Formula; Space group; System; Method; Plasma energy of the free electrons [eV]; experiment
Rb4O; I4/mmm; -; r2SCAN, from the optical spectrum; 2.68; -
Mg2AlTi9N12; P2/m; -; r2SCAN, from the optical spectrum; 4.21; -
SnBi8Se; R-3m; -; r2SCAN+rVV10, from the optical spectrum; 2.07; -
NiCu3Ga4Al4; I-42m; -; r2SCAN, from the optical spectrum; 7.93; -
Ca3YO4; C2/m; -; r2SCAN, from the optical spectrum; 4.02; -
Sr3Ag8TiNb3O13; P4/nmm; -; r2SCAN+rVV10, from the optical spectrum; 3.89; -
Li4Au2InSn; R3m; -; r2SCAN, from the optical spectrum; 6.62; -
Li2Hf3N4; R-3m; -; r2SCAN, from the optical spectrum; 4.92; -
NbWO4F2; P4/mmm; -; r2SCAN, from the optical spectrum; 3.51; -
Rb3Te; Pnma; wavelength: 555, thickness: 200; r2SCAN, from the optical spectrum; 1.30; -
Dy2PCl2; P-3m1; -; r2SCAN, from the optical spectrum; 3.55; -
1T-TaSe2; P-3m1; wavelength: 633, thickness: 10; r2SCAN, from the optical spectrum; 4.77; TaSe2 (P63/mmc): plasma energy = 0.746 eV (single crystal, along c, polarised reflectivity)
LiBi2; Pnnm; -; r2SCAN, from the optical spectrum; 5.33; -
Hg3In2; I-43d; -; r2SCAN, from the optical spectrum; 3.92; -
Ba4Ni3H12; Im-3m; wavelength: 555, thickness: 200; PBEsol, from the optical spectrum; 2.49; -
La8Ac3TlPo12; P-3m1; wavelength: 633, thickness: 10; r2SCAN, from the optical spectrum; 2.52; -
Na6Zn5Mo11N22; P3m1; -; r2SCAN+rVV10, from the optical spectrum; 2.90; -
LiTiO2; Fd-3m; -; r2SCAN, from the optical spectrum; 1.35; -
Ta5As4; I4/m; -; r2SCAN+rVV10, from the optical spectrum; 2.71; -
Na4AgAu; P4/mcc; -; r2SCAN+rVV10, from the optical spectrum; 5.78; -
Bi7Ga2O11; Aem2; wavelength: 555, thickness: 200; r2SCAN, from the optical spectrum; 2.46; -
NaBi3; Pmmm; -; r2SCAN, from the optical spectrum; 7.11; -
Ba2NbO4; I4/mmm; -; r2SCAN, from the optical spectrum; 2.77; -
Cu9Zn2Si2; I-43m; -; r2SCAN, from the optical spectrum; 4.34; -